First-principles data

| Crystal | Symmetry | System | Functional | Remark | Volume per atom [Å^3/atom] | experiment |
|---|---|---|---|---|---|---|
| MnP-type nickel monosilicide | - | ε_[001] = +2%, uniaxial | PET-OMat-S (machine-learned potential) | doubtful: it relaxed to a cell whose proportions differ from the given one's by over 8% | 12.2 | unstrained NiSi (Pnma): volume 12.15 Å³/atom (diffraction) |
| ordered Ga₀.₅Al₀.₅Sb | P4̄m2 | - | LDA | - | 28.4 | - |
| ordered Ge₀.₇₅Si₀.₂₅ | P4̄m2 | ε_[100] = -1.5%, uniaxial | PBE | - | 22.8 | - |
| BClN₂Sr₂ | R3̄m | - | PBE | - | 21.2 | BClN2Sr2 (Pnma): volume 19.87 Å³/atom (diffraction) |
| ordered Ga₀.₅In₀.₅N | P4̄m2 | - | PBEsol | - | 13.3 | - |
| YPS (Y₂Si₂O₇) | P2₁/m | - | PET-OMat-S (machine-learned potential) | - | 13.2 | volume 12.79 Å³/atom (diffraction) |
| CdZnO2 | P-4m2 | -1.2% biaxial strain in the (001) plane | LDA | - | 13.3 | - |
| AsBGaSb | R3m | - | PET-OMat-S (machine-learned potential) | - | 21.0 | - |
| GeO₈Si₂Zr | I4̄ | +0.75% biaxial strain parallel to (001) | rigid-ion Morse (force field) | - | 9.9 | - |
| titanium orthosilicate (TiSiO₄) | Cmmm | - | PBEsol | - | 9.2 | - |
| rutile-type nickelous fluoride | - | - | PBEsol | - | 10.9 | volume 11.11 Å³/atom (diffraction) |
| LaTm | P6̄m2 | - | PBE | - | 36.1 | - |
| ScCdInO4 | R3m | +0.8% biaxial strain in the (0001) plane | SevenNet-l3i5+D3(BJ) (machine-learned potential) | - | 14.1 | - |
| cubic perovskite caesium magnesium fluoride | - | - | LDA | - | 13.8 | - |
| As₄Si₂Sr₃ | C2/c | - | SevenNet-l3i5 (machine-learned potential) | - | 27.6 | volume 26.78 Å³/atom (diffraction) |
| Mo3Ir | Pm-3n | +2.4% biaxial strain in the (001) plane | PBEsol | - | 15.6 | - |
| O₅SbTa | I4mm | at 10 GPa | PET-MAD-S 1.6 (machine-learned potential) | - | 16.9 | - |
| CuInSn2O6 | Pmm2 | - | MACE-MPA-0 (machine-learned potential) | - | 14.6 | - |
| CuF₈Na₄Pd | P1̄ | +1.6% biaxial strain parallel to (100) | MACE-MPA-0 (machine-learned potential) | - | 14.0 | - |
| Ag₂CuGe | P3m1 | at 5 GPa | PET-MAD-S 1.6 (machine-learned potential) | - | 15.3 | - |
| TaCrP8 | C2 | - | PET-OMat-S (machine-learned potential) | - | 16.1 | - |
| NbF5 | I4/m | - | PET-OMat-S+D3(BJ) (machine-learned potential) | - | 14.9 | NbF5 (C2/m): volume 14.72 Å³/atom (diffraction) |
| orthorhombic tridymite (silicon(IV) oxide) | C222₁ | ε_[010] = -4.5%, uniaxial | non-SCC DFTB (tight binding) | - | 14.2 | unstrained SiO2 (C2221): volume 15.08 Å³/atom (diffraction) |
| diamond cubic elemental tin | - | - | GFN1-xTB (tight binding) | - | 34.4 | volume 34.19 Å³/atom (diffraction) |
| HfSSe | C2/m | - | PET-MAD-S 1.6+D3(BJ) (machine-learned potential) | - | 23.9 | - |
| cubic cadmium monosulfide | F4̄3m | at 2 GPa | PBEsol | - | 24.1 | CdS (F-43m) at ambient pressure: volume 24.81 Å³/atom (diffraction) |
| half-Heusler BiCuMg | F4̄3m | +2.25% biaxial strain parallel to (110) | r2SCAN | - | 22.1 | - |
| α-cristobalite gallium(III) phosphate | - | - | PET-OMAD-S+D3(BJ) (machine-learned potential) | - | 13.3 | volume 13.89 Å³/atom (diffraction) |
| Fe2GeSi | P21 | at 1.5 GPa | PBE | - | 11.8 | - |
| Br₈FNTl₁₂ | P4/m | - | SevenNet-l3i5 (machine-learned potential) | - | 35.1 | - |
| As₂In₅PSb₂ | R3m | +1.5% biaxial strain parallel to (0001) | PBE | - | 32.3 | - |
| NbSe₈TiW₂ | Pmm2 | - | rev-vdW-DF2 | - | 21.2 | - |